[DFT-PBE] GeO8Si3 (P3m1): crystallographic density D_x = 2.122 g/cm³, average nearest-neighbour interatomic distance = 1.633 Å, cell length a = 5.396 Å, unit-cell parameter c = 8.842 Å, mean Si–neighbor distance (4 nearest neighbors) = 1.629 Å, mean Ge–neighbor distance (4 nearest neighbors) = 1.731 Å
[DFT-PBEsol] Fe3Mn2, (001)-oriented film, t_film ≈ 13 Å, surface ∥ parent {310}_cubic, outermost Mn → Ti (remark: doubtful): net magnetization = 1.31 μB/atom
[DFT-PBE] SrZrPd2Sb2 (R3m), neutral Sb interstitial, 24-atom cell, from the pure elements (remark: doubtful: it includes the strain energy of another functional's geometry): formation energy = 3.22 eV
[DFT-r2SCAN] HfSSe (P3m1) (remark: doubtful: it includes the strain energy of another functional's geometry): E_f = -1.68 eV atom⁻¹
[DFT-r2SCAN] ZrO2 (P42/nmc), (100) surface, 3.6 Å film: computed band gap E_g = 4.04 eV [expt.: bulk ZrO2 (tetragonal, P42/nmc): band gap = 5.8 eV]
[HSE06@PBE] O4SiZn2-II, neutral V_Si, 28 atoms/cell: computed energy of the lowest unoccupied state relative to the highest occupied state = 1.738 eV, net spin magnetization integrated over the cell = 4 Bohr magnetons, largest atomic spin magnetic moment = 0.469 Bohr magnetons
[DFT-PBEsol] BC5Hf3Ta3 (P1): density of states within about 0.4 eV of the Fermi energy = 0.268 states/eV per atom
[DFT-PBE] LuIn3 (Pm-3m) (remark: doubtful: it includes the strain energy of another functional's geometry): E_f = -0.28 eV atom⁻¹
[RPBE] Z phase (CrNNb), (100) surface plane, film 4.5 angstroms in thickness (remark: doubtful: it includes the strain energy of another functional's geometry): surface energy per unit area = 2.97 J m-2
[DFT-r2SCAN] Ge2Ni2Th (I4/mmm), Sb_Ge, 1 in every 10, with +0.75% equibiaxial strain parallel to (001) in the ordered crystal's frame: density of states within about 0.4 eV of the Fermi energy = 0.548 states/eV per atom
[DFT-r2SCAN] LaMn2Si2 (I4/mmm), (101) surface, 3.7 Å film (remark: doubtful: it includes the strain energy of another functional's geometry): surface energy per unit area = 1.58 J m-2
[PBE+D3(BJ)] HfS2Se2Ta (P2/m), nanosheet, 2 ML: average nearest-neighbour interatomic distance = 2.529 Å, vertical height h between the lowest and highest atoms = 9.318 Å, average layer-to-layer distance = 5.980 Å
[HSE06@PBE] ZrSiC2 (P63mc), (10-10) surface, 8.5 Å film: computed band gap E_g = 0.77 eV
[rigid-ion Morse (force field)] GeO4Zr (I-4m2) (remark: doubtful: it relaxed to a cell whose proportions differ from the given one's by over 8%): atomic volume = 12.3 Å³/atom [expt.: GeO4Zr (I41/a): volume = 10.41 Å³/atom (diffraction)]
[GLLB-SC] Cd2MgS4Zn (P3m1): directionally averaged hole effective mass (harmonic mean) = 0.603 m₀
[MACE-MPA-0 (machine-learned potential)] Cs2O8RbTa (I-42m): single-crystal elastic constant C44 = 13.88 GPa, highest zone-center phonon frequency of the computed cell = 820.4 cm⁻¹, enthalpy of mixing ΔH_mix from the I-42m end members Rb3TaO8 and Cs3TaO8 = 3.913 meV per atom, Poisson's ratio ν_H in the Hill approximation = 0.313, longitudinal sound speed in the polycrystalline material = 3.355 km s⁻¹, transverse elastic wave velocity in the polycrystal = 1.749 km s⁻¹
[revPBE] CaMgMn3O8 (Cm) (remark: doubtful): directionally averaged hole effective mass (harmonic mean) = 5.383 m₀
[DFT-PBEsol] Br2ITl3 (P-6m2): single-crystal elastic constant C13 = 18.65 GPa, single-crystal elastic constant C33 = 35.29 GPa, single-crystal elastic constant C44 = 12.73 GPa, Poisson's ratio ν_H in the Hill approximation = 0.368, longitudinal sound speed in the polycrystalline material = 2.006 km s⁻¹, transverse elastic wave velocity in the polycrystal = 0.918 km s⁻¹
[rev-vdW-DF2] BiGeSbTe4 (Pm): average layer-to-layer distance = 13.82 Å
[DFT-r2SCAN] AgAu2Pd (P-6m2), (11-20) surface plane, film 4.3 angstroms in thickness: density of states within about 0.2 eV of the Fermi energy = 0.623 states/eV per atom
[PBE+D3(BJ)] BiS3Sb (R3m), nanosheet, layer number N = 1 (remark: doubtful): CBM depth below vacuum = 5.16 eV
[DFT (LDA)] Al2N3Sc (Immm), B_Al, on 1 of 10 sublattice sites: computed width of the largest electronic gap close to E_F = 1.298 eV, computed energy of the lowest unoccupied state relative to the highest occupied state = 1.298 eV
[DFT-r2SCAN] vacancy-ordered double perovskite I6PtRb2, neutral I_i, 36-atom supercell, referenced to the pure elements (remark: doubtful: it includes the strain energy of another functional's geometry): formation energy = 1.17 eV
[DFT (LDA)] Si3C (P3m1), neutral C-on-Si antisite (site 3 of 9), 36-atom cell, C-rich (remark: doubtful: it includes the strain energy of another functional's geometry): formation energy = -0.12 eV
[DFT-PBEsol] FeSi-type AuBe, In_Au, 25% In-doped: cell length a = 4.740 Å, mean dopant-site bond length (CN = 7) = 2.618 Å
[r2SCAN+rVV10] AlCr4CuS8 (I-4m2), Mn_Cr, on 1 of 8 sublattice sites: net spin magnetization integrated over the cell = 23 Bohr magnetons, largest atomic spin magnetic moment = 2.750 Bohr magnetons
[SevenNet-l3i5+D3(BJ) (machine-learned potential)] As2HgO6 (P-31m): atomic volume = 11.8 Å³/atom [expt.: volume = 11.28 Å³/atom (293 K, diffraction)]
[WC] B2 TiZn (Pm-3m), (110) surface plane, film 4.4 angstroms in thickness: E_vac − E_F = 4.41 eV
[DFT-PBEsol] Mg3MnZn2O6 (P3m1), neutral Mg-on-Zn antisite (site 2 of 2), 36-atom cell (remark: not the ground state): density of states within about 0.4 eV of the Fermi energy = 0.042 states/eV per atom, spin polarisation in the vicinity of the Fermi level = 62.39 %, net spin magnetization integrated over the cell = 14.9 Bohr magnetons, largest atomic spin magnetic moment = 3.824 Bohr magnetons
[DFT (LDA)] SeTeW (P-3m1), nanosheet, 2 ML (remark: doubtful): directionally averaged hole effective mass (harmonic mean) = 1.318 m₀
[DFT-PBEsol] CHfN2Zr2 (P-3m1), neutral V_C, 24 atoms/cell: density of states within about 0.4 eV of the Fermi energy = 0.286 states/eV per atom
[PBE+D3(BJ)] MoSeTe (P63mc): E_f = -0.47 eV atom⁻¹